* ordered Ta0.25Nb0.75As0.25P0.75 [Pmm2], S(P) defect (next to 6 Nb), 16.7% S-doped: PBE cell parameter a 3.357 Å, lattice parameter b 3.380 Å, cell length c 11.52 Å, doped-site bond distance d_avg, averaged over the 6 nearest neighbours 2.548 Å, per-atom volume change ΔV/V0 -0.308 %
* TaMoN2 [P-6], W(Mo) defect (site 2 of 3), site fraction 1/9: PBEsol cell parameter a 5.138 Å, cell length c 5.735 Å, doped-site bond distance d_avg, averaged over the 6 nearest neighbours 2.109 Å, per-atom volume change ΔV/V0 0.063 %
* Ga4TeSe2S [P3m1], Ge substituting for Ga (site 3 of 4), 1 in 16: PBE+D3(BJ) cell parameter a 3.831 Å, cell length c 15.96 Å, doped-site bond distance d_avg, averaged over the 4 nearest neighbours 2.499 Å, per-atom volume change ΔV/V0 -0.242 %
* BiSbSeTe2 [R3m]: PBE+D3(BJ) cell parameter a 4.255 Å, cell length c 29.28 Å
* HfTi3O8 [P2], Sn substituting for Ti (site 2 of 3), 1 in 6: r²SCAN cell parameter a 4.673 Å, lattice parameter b 5.579 Å, cell length c 5.018 Å, doped-site bond distance d_avg, averaged over the 6 nearest neighbours 2.069 Å, per-atom volume change ΔV/V0 1.671 %
* In2AlPAs2 [Cm], Fe(Al) defect, 16.7% Fe-doped: PBE cell parameter a 13.91 Å, lattice parameter b 4.208 Å, cell length c 5.949 Å, doped-site bond distance d_avg, averaged over the 4 nearest neighbours 2.411 Å, per-atom volume change ΔV/V0 -0.297 %
* ordered AlAs0.5Sb0.5 [R3m], Cd(Al) defect (next to 1 As and 3 Sb), site fraction 1/14: PBEsol cell parameter a 4.172 Å, cell length c 20.86 Å, doped-site bond distance d_avg, averaged over the 4 nearest neighbours 2.689 Å, per-atom volume change ΔV/V0 0.617 %
* ordered Ta0.5Nb0.5N [Pmm2]: PBEsol cell parameter a 2.865 Å, lattice parameter b 2.931 Å, cell length c 5.074 Å
* cobalt ditelluride [Pnnm]: PBEsol cell parameter a 5.261 Å, lattice parameter b 6.190 Å, cell length c 3.861 Å, volumetric mass density 8.297 g/cm³, mean nearest-neighbour (NN) spacing 2.537 Å, shortest nearest-neighbor distance 2.537 Å; vs experimental value: a = 5.318, b = 6.319 Å (orthorhombic marcasite, single crystal, 293 K, Pnnm setting, single-crystal X-ray diffraction, on the paper's own axes), density 8 g/cm³ (marcasite, from X-ray cell)
* byströmite (magnesium antimonate): r²SCAN cell parameter a 4.664 Å, cell length c 9.261 Å, volumetric mass density 5.998 g/cm³, mean nearest-neighbour (NN) spacing 1.991 Å, shortest nearest-neighbor distance 1.981 Å; vs experimental value: a = 4.63, c = 9.21 Å (trirutile), density 5.7 g/cm³ (bystromite)
* FePdSi4 [R-3m]: r²SCAN cell parameter a 3.750 Å, cell length c 20.93 Å
* ordered Zr0.5Ti0.5Si [Pmc21]: PBEsol cell parameter a 3.701 Å, lattice parameter b 5.137 Å, cell length c 6.738 Å, volumetric mass density 5.061 g/cm³, mean nearest-neighbour (NN) spacing 2.530 Å, shortest nearest-neighbor distance 2.422 Å
* ordered Cd0.5Zn0.5Se0.5Te0.5 [P3m1]: PBE cell parameter a 4.366 Å, cell length c 21.58 Å
* GaAl2N3 [Cm], Ge(Ga) defect (site 2 of 2), site fraction 1/6: PBE cell parameter a 11.61 Å, lattice parameter b 3.163 Å, cell length c 7.524 Å, doped-site bond distance d_avg, averaged over the 4 nearest neighbours 1.986 Å, per-atom volume change ΔV/V0 1.096 %
* ZrSnS2Se2 [P2/m]: r2SCAN+D3(BJ) cell parameter a 6.081 Å, lattice parameter b 3.724 Å, cell length c 6.577 Å
* Ba2MnO3 [C2/c]: PBE (remark: not the ground state) cell parameter a 5.948 Å, lattice parameter b 11.57 Å, cell length c 12.70 Å, volumetric mass density 5.748 g/cm³, mean nearest-neighbour (NN) spacing 2.244 Å, conventional unit-cell parameter β 93.22 degrees
* Au [Fm-3m]: PBEsol cell parameter a 4.103 Å; vs experimental value: a = 4.07 Å (fcc, 298 K)
* ordered Sn0.2Ge0.8Se0.2Te0.8 [Cm], P(Te) defect (site 4 of 4), site fraction 1/12: r2SCAN+rVV10 cell parameter a 7.111 Å, lattice parameter b 4.162 Å, cell length c 17.94 Å, doped-site bond distance d_avg, averaged over the 3 nearest neighbours 2.480 Å, per-atom volume change ΔV/V0 -3.448 %
* dinickel boride [I4/mcm], Ga(B) defect, 25% Ga-doped: r²SCAN cell parameter a 5.087 Å, cell length c 4.358 Å, doped-site bond distance d_avg, averaged over the 10 nearest neighbours 2.286 Å, per-atom volume change ΔV/V0 10.19 %
* ordered ZnS0.4Se0.4Te0.2 [I-4m2], Al(Zn) defect (next to 4 S), 20% Al-doped: r²SCAN cell parameter a 4.106 Å, cell length c 27.19 Å, doped-site bond distance d_avg, averaged over the 4 nearest neighbours 2.353 Å, per-atom volume change ΔV/V0 1.980 %
* Sn3Ge4Si5 [P3m1]: LDA cell parameter a 4.046 Å, cell length c 20.09 Å
* ZrSnS4 [P2/m]: PBE+D3(BJ) cell parameter a 5.732 Å, lattice parameter b 3.644 Å, cell length c 6.411 Å, volumetric mass density 4.196 g/cm³, mean nearest-neighbour (NN) spacing 2.558 Å, conventional unit-cell parameter β 92.00 degrees
* IrCoGeSi [P21]: r²SCAN cell parameter a 4.592 Å, lattice parameter b 4.724 Å, cell length c 4.756 Å, volumetric mass density 11.33 g/cm³, mean nearest-neighbour (NN) spacing 2.321 Å, conventional unit-cell parameter β 91.24 degrees
* WZ aluminum arsenide: LDA cell parameter a 3.976 Å, cell length c 6.538 Å, volumetric mass density 3.781 g/cm³, mean nearest-neighbour (NN) spacing 2.438 Å, shortest nearest-neighbor distance 2.438 Å; vs experimental value: AlAs (F-43m): density 3.79 g/cm³ (298 K)